{"formula": "rock-salt InSb", "sg": "Fm-3m", "xc": "DFT-PBEsol", "V/N [Å^3/atom]": 27.5, "experimental value": "InSb (F-43m): volume 33.98 Å³/atom (diffraction)"}
{"formula": "Gd2BiO2", "sg": "I4/mmm, no. 139", "xc": "DFT-r2SCAN", "V/N [Å^3/atom]": 20.8}